Simulation summary

crystal & symmetry & functional & volume per atom [A^3/atom] & experiment \\
\hline
orthorhombic Na₂AgSb & Cmcm & PBEsol & 25.6 & volume = 26.50 Å³/atom (diffraction) \\